DFT results

## ZnTiN2 (110) surface [Pm, monoclinic]
r2SCAN+rVV10 results
remark: may be polar
surface energy per unit area: 1.93 J/m2

## Ac3BiSe3 [R3c, rhombohedral]
r2SCAN meta-GGA results
shear modulus G: 28 GPa
tensile modulus: 72 GPa

## Sr2MgTaO5F [Cm, monoclinic], ion: Mn2+
r2SCAN+U, scaled to measurement results
Eem(Mn²⁺) from r²SCAN+U: 1.64 eV

## RbRhS2 [R-3m, rhombohedral]
r2SCAN+rVV10 results
atomic volume: 20.8 Å^3/atom

## NaO2 (101) surface [Pnnm, orthorhombic]
r2SCAN meta-GGA results
IP: 4.07 eV

## Th2CBr (0001) surface [R-3m, rhombohedral]
r2SCAN+rVV10 results
surface energy per unit area: 0.62 J/m2

## Hf2Ni3Si5 [Ibam, orthorhombic]
r2SCAN meta-GGA results
total magnetic moment per atom: 0.00 μB/atom

## TlIO3 [R3m, rhombohedral]
HSE06 hybrid DFT results
calculated minimum direct band gap: 3.80 eV
calculated band gap including spin-orbit coupling: 3.54 eV

## Hf4O7(CO3) [P21, monoclinic]
HSE06 hybrid DFT results
calculated VBM–CBM gap: 5.36 eV

## W2MoZn [P4/nmm, tetragonal]
r2SCAN meta-GGA results
K0: 209 GPa

## ThPt5Al [P4/mmm], neutral Pt vacancy
r2SCAN meta-GGA results
vacancy-induced change in total magnetic moment: 0.00 Bohr magnetons

## Cu16Mg8RuSi7Se24S8 (001) surface [Cm, monoclinic]
r2SCAN meta-GGA results
remark: may be polar
surface energy per unit area: 0.54 J/m2

## LiMgOF [P4/nmm, tetragonal]
r2SCAN meta-GGA results
formation energy: -3.05 eV/atom

## Na6WSiS8 [I-4, tetragonal]
r2SCAN meta-GGA results
density: 2.80 g/cc
energy above the convex hull of competing phases: 13 meV per atom
cohesive energy Ec: 3.81 eV/atom

## Ba2AgP [Fm-3m, cubic], neutral V_Ag, silver-rich environment
r2SCAN+rVV10 results
E_form: 0.01 eV

## ScAl7P8 (10-10) surface [P3m1, trigonal], against: water
band alignment (HSE06, as a correction to r2SCAN+rVV10) results
remark: about 0.4 eV more on a face of like energy
minimum HSE06 band-edge margin of the lowest-energy surface for straddling the water redox potentials at neutral pH: 0.21 eV

## TiV2Ru2 [I4/mmm]
r2SCAN meta-GGA results
mean formation energy of a set of vacancies: 2.03 eV

## Li2CaSiS4 (100) surface [I-42m, tetragonal]
HSE06, as a correction to r2SCAN+rVV10 results
IP (HSE06, most stable facet): 7.19 eV
HSE06 electron affinity: 3.49 eV

## Er3Zn4Si4 [Immm, orthorhombic]
r2SCAN meta-GGA results
atomic volume: 17.8 Å^3/atom

## Na [P42/mnm, tetragonal]
r2SCAN meta-GGA results
atomic volume: 38.0 Å^3/atom
measured: Na (Im-3m): volume = 39.49 Å³/atom (293 K, diffraction)

## Rb2Nb25Sb6Te4I2 [P-4m2, tetragonal]
r2SCAN+rVV10 results
calculated VBM–CBM gap: 0.00 eV

## Na5Li(C2O4)3 [P-1, triclinic]
r2SCAN+rVV10 results
atomic volume: 10.9 Å^3/atom

## rhombohedral Sb (01-12) surface [R-3m, rhombohedral]
r2SCAN+rVV10 results
surface energy per unit area: 0.44 J/m2

## chalcopyrite BeSiSb2 [I-42d], (001) surface
r2SCAN+rVV10 results
surface energy per unit area: 1.08 J/m2

## GeSi2C3 [Cmc21, orthorhombic], H_i
the study of a defect (r2SCAN, against HSE06's band edges) results
E_form (mid-gap Fermi level, growth conditions favoring the defect): 3.10 eV

## LaHgBi2 [P4/mmm, tetragonal]
r2SCAN+rVV10 results
shear modulus G: 21 GPa
tensile modulus: 57 GPa

## Ba8Ti6O19(O2) [P4/nmm]
r2SCAN+U+rVV10 results
density: 6.01 g/cc
energy above the convex hull of competing phases: 9 meV per atom

## Sr10Sb2Te7 [I-4m2]
G0W0 from r2SCAN (with r2SCAN's spin-orbit coupling added) results
calculated spin-orbit-corrected G0W0 minimum direct gap: 1.46 eV
calculated G0W0+SOC direct–fundamental gap difference: 0.00 eV

## AgZnAsO4 [P63]
r2SCAN meta-GGA results
calculated VBM–CBM gap: 1.42 eV

## Mg3SiSe [R-3m, rhombohedral]
r2SCAN+rVV10 results
calculated minimum direct band gap: 1.53 eV

## InSbTe4 [P2/m, monoclinic]
r2SCAN+rVV10 results
density: 6.66 g/cc
energy above the convex hull of competing phases: 93 meV per atom
cohesive energy Ec: 2.72 eV/atom
Fermi-level density of states: 0.53 per eV per atom

## Pb2HfO4 [P42/mbc, tetragonal]
r2SCAN meta-GGA results
density: 8.64 g/cc
energy above the convex hull of competing phases: 16 meV per atom
cohesive energy Ec: 5.66 eV/atom